L12 Fe3Pt (Pm-3m) by revPBE => atomic volume 13.3 Å³ per atom [experiment: volume 14.49 Å³/atom (diffraction)]
HfTi3O8 (P2/m, No. 10), under biaxial strain of -1% in the (100) plane by DFT-LDA => longest center-to-vertex distance in the O coordination polyhedron 2.065 Å, ε_⊥ (normal to the (100) plane) 1.301 %
K2CoVF8 (Cmme, No. 67) by r2SCAN meta-GGA => highest spin magnetic moment among all atomic sites 2.830 Bohr magnetons
lonsdaleite (C) (P63/mmc, No. 194), under biaxial strain of -3% in the (10-10) plane by RPBE => atomic volume 5.4 Å³ per atom [experiment: unstrained C (P63/mmc): volume 5.56 Å³/atom (diffraction)]
Na2MgCd (P63/mmc, No. 194), uniaxially strained by +1.5% along [1-100] by DFT-LDA => mean lateral strain ε_lat -0.509 %
R8 Si (R-3) by r2SCAN meta-GGA => atomic volume 18.2 Å³ per atom [experiment: Si (Fd-3m): volume 20.02 Å³/atom (diffraction)]
WSe2, free-standing 2D crystal by HSE06 hybrid DFT => CBM depth below vacuum 3.46 eV
WMoO6 (Pmn21, No. 31), under biaxial strain of -1% in the (010) plane by r2SCAN+rVV10 => theoretical energy gap 1.49 eV
TaMoGe2Si2 (Amm2) by r2SCAN meta-GGA (remark: doubtful: it includes the strain energy of another functional's geometry) => E_form -0.23 eV per atom
CdCl2, free-standing 2D crystal by DFT (PBEsol) => lowest ω_opt(Γ) (< 0 if imaginary) 125.1 cm-1
Ga3AlB2P6 (P-6m2, No. 187) by PBE+D3(BJ) => density of electronic states g(E) within roughly 0.4 eV on either side of the Fermi level 0.331 states/eV per atom
Al2PAs (P-4m2, No. 115) by DFT (PBE) (remark: doubtful: it includes the strain energy of another functional's geometry) => energy relative to the P3m1 phase -1.79 meV per atom
In2AlP3 (P3m1, No. 156) by r2SCAN+rVV10 => atomic volume 23.7 Å³ per atom
In6NP3Sb2 (P3m1, No. 156), uniaxially strained by -0.8% along [1-100] by DFT (PBE) (remark: doubtful: the k-mesh, or the interpolation on it, may be too coarse) => density of electronic states g(E) within roughly 0.4 eV on either side of the Fermi level 0.098 states/eV per atom
RuCo2Si6 (P-3m1, No. 164) by TPSS => density of electronic states g(E) within roughly 0.2 eV on either side of the Fermi level 0.344 states/eV per atom
Sr2InTaO6 (C2/m, No. 12), under biaxial strain of +1% in the (100) plane by DFT (PBEsol) => atomic volume 13.6 Å³ per atom [experiment: unstrained Sr2InTaO6 (C2/m): volume 13.61 Å³/atom (diffraction)]